Simulation summary

Within DFT (r2SCAN), rhombohedral CaLa₂Ni₉ (R3̄m, #166) is found to have a cell volume per atom of 14.8 Å^3/atom.
monoclinic Ce₂SCl₄ (C2/c, #15) was studied in r²SCAN+U, where its cell volume per atom equals 25.9 Å^3/atom.
tetragonal V₂B (I4/mcm, #140) was studied in DFT (r2SCAN), where its cell volume per atom equals 10.4 Å^3/atom.
triclinic CsAg₂P₂Se₆ (P1̄, #2) was studied in r²SCAN+rVV10, where its cell volume per atom equals 27.9 Å^3/atom.
monoclinic Pd₂Pt₅Cu₂ (C2/m, #12) was studied in DFT (r2SCAN), where its cell volume per atom equals 14.4 Å^3/atom.
When C12H12F6N4Si (P-1) is measured, the volume is 9.23 Å³/atom (293 K, diffraction). Within r²SCAN+rVV10, triclinic C₁₂H₁₂F₆N₄Si (P1̄, #2) is found to have a cell volume per atom of 8.9 Å^3/atom.
Within DFT (r2SCAN), tetragonal Fe₅Co (P4/mmm, #123) is found to have a cell volume per atom of 11.6 Å^3/atom.
Within DFT (r2SCAN), LiScMgPt (F-43m) is found to have a cell volume per atom of 17.1 Å^3/atom.